First-principles data

compound	space group	case	functional	remark	highest optical phonon frequency at Γ [cm-1]	measured
ordered MoS0.5Se1.5	-	isolated sheet, uniaxial strain of +4% parallel to the shortest primitive vector	SevenNet-0 (machine-learned potential)	without LO-TO splitting	378	-
AlRu2W	No. 225	-	MACE-MPA-0 (machine-learned potential)	without LO-TO splitting	303	-
TaBiPb2O6	No. 25	-	rVV10	without LO-TO splitting	777	-
Ca2MgTeO6	No. 225	-	DFT-r2SCAN	without LO-TO splitting	854	-
A-type Y2O3	-	pressurized to 5 GPa	DFT-PBE	without LO-TO splitting	506	Y2O3 (Ia-3) at ambient pressure: highest zone-centre phonon = 592 cm⁻¹ (powder, Raman)
rock salt PbSe	-	+1% [110] uniaxial strain	rev-vdW-DF2	without LO-TO splitting	49	unstrained PbSe (Fm-3m): zone-centre TO phonon = 44 cm⁻¹ (300 K)
Cd3F2Br4	I4/mmm	+2.4% biaxial strain in the (001) plane	DFT-PBEsol	without LO-TO splitting	488	-
ordered Mg0.5Zn0.5O	No. 160	biaxially strained by -0.75% in the (10-10) plane	DFT-PBEsol	without LO-TO splitting	548	-
ZrCrN2	P-3m1	-	DFT-PBE	not the ground state; without LO-TO splitting	551	-
hexagonal TaB2	-	-	DFT-r2SCAN	without LO-TO splitting	801	-
InAu3Pd	No. 156	-	PET-OMat-S (machine-learned potential)	without LO-TO splitting	158	-
MgS	No. 156	-	DFT-PBE	without LO-TO splitting	408	MgS (Fm-3m): highest zone-centre phonon = 240 cm⁻¹ (infrared spectroscopy)
MoTi3Si4	No. 47	biaxially strained by -0.75% in the (010) plane	PET-OMat-S (machine-learned potential)	without LO-TO splitting	414	-
SnZnPb4Te6	No. 164	-	MACE-MPA-0 (machine-learned potential)	without LO-TO splitting	138	-
ordered Hf0.5Ti0.5N	No. 123	pressurized to 2 GPa	DFT-PBEsol	without LO-TO splitting	582	-
ordered ZnSe0.5Te0.5	No. 156	-	PET-OMat-S (machine-learned potential)	without LO-TO splitting	196	-